DFT-r2SCAN predicts that AcIr3Zn2(30-31) (space group P6/mmm) has a surface energy of 1.71 J/m2. r2SCAN, at 300 K with vibrations predicts that wurtzite-stannite Cu2MgSiSe4 has a volume at 300 K with vibrations by r2SCAN of 22.20 Å³ per atom. As measured, Cu2MgSiSe4 (Pmn21) has a volume of 21.98 Å³/atom (293 K, diffraction). r2SCAN+U gives YMnW2O8 (space group P-1) a volume of 12.2 Å³/atom. r2SCAN+rVV10 predicts that ZnGa2GeN4(102) (space group I-42m) has an ionization energy of 5.61 eV. vdW-DF-cx gives trigonal BaSi2 a density of 4.31 g/cm³, an energy above competing phases of -14 meV/atom and a states at Fermi level of 0.31 per eV per atom. Measurements on it find a density of 4.26 g/cm³ (high-pressure form, EuGe2 type). DFT-r2SCAN predicts that Hf2ZrGeO8 (space group I-42m) has a largest harvesting figure e31,f²/ε of 134.2 GPa. DFT-r2SCAN predicts that ZnAlBS4 (space group I-4) has a lattice thermal conductivity in its best direction at 300 K by the Boltzmann equation in r2SCAN of 16.46 W/(m K). Boltzmann equation in r2SCAN, with Hg's mass set to 65.4 predicts that CuHg2AlTe4 (space group I-4) (temperature: 300, grain: 20, mass of: Hg, mass: 65.4) has a mean lattice thermal conductivity at 300 K by the Boltzmann equation in r2SCAN, with one element's mass changed of 2.23 W/(m K), a lattice thermal conductivity in its best direction at 300 K by the Boltzmann equation in r2SCAN, with one element's mass changed of 2.24 W/(m K), a lattice thermal conductivity in its worst direction at 300 K by the Boltzmann equation in r2SCAN, with one element's mass changed of 2.19 W/(m K), a ratio of the best direction's lattice thermal conductivity to the worst's at 300 K by the Boltzmann equation in r2SCAN, with one element's mass changed of 1.02, a mean lattice thermal conductivity with one isotope of each element at 300 K by the Boltzmann equation in r2SCAN, with one element's mass changed of 2.24 W/(m K) and a mean width of the phonons, as a share of their frequency, at 300 K by the Boltzmann equation in r2SCAN, with one element's mass changed of 2.67 %.